Calculated properties

HfNbO4 in P-4m2 by SevenNet-0 (machine-learned potential) → compression modulus 152 GPa
In₂GaAlO₄ in P3̄m1 by MACE-MPA-0 (machine-learned potential) → compression modulus 131 GPa
Ti₂Ni₂AlP in R3m by PET-OMat-S (machine-learned potential) → compression modulus 140 GPa
Mo₃NbS₅Se₃ in P3m1 by GFN1-xTB (tight binding) (remark: doubtful: it relaxed to a cell whose proportions differ from the given one's by over 8%) → compression modulus 51 GPa
elemental selenium (Se) in P3₁21 by PET-OMAD-S+D3(BJ) (machine-learned potential) → compression modulus 43 GPa [lab value: bulk modulus = 14.9 GPa (single crystal, high-pressure single-crystal X-ray diffraction)]
CoPt₂Ni in Pmmm by EAM (force field) → compression modulus 224 GPa
AuLiTe₄ in P2/c by PET-MAD-S 1.6 (machine-learned potential) → compression modulus 21 GPa
GeSiAs2O in Cc by DFT (PBEsol) → compression modulus 29 GPa
orthorhombic iron diselenide by DFT (PBE) → compression modulus 120 GPa [lab value: bulk modulus = 114.1 GPa (marcasite type (ferroselite), single crystal, 298 K, third-order Birch-Murnaghan fit, pressure derivative fixed at 4.6, X-ray diffraction under pressure)]
InAuPdSn in P3m1 by MACE-MPA-0 (machine-learned potential) → compression modulus 78 GPa
zinc blende SiGe in F4̄3m by PET-OMAD-S (machine-learned potential) → compression modulus 77 GPa
Al2PAs in Pmn21 by PET-OMAD-S (machine-learned potential) → compression modulus 75 GPa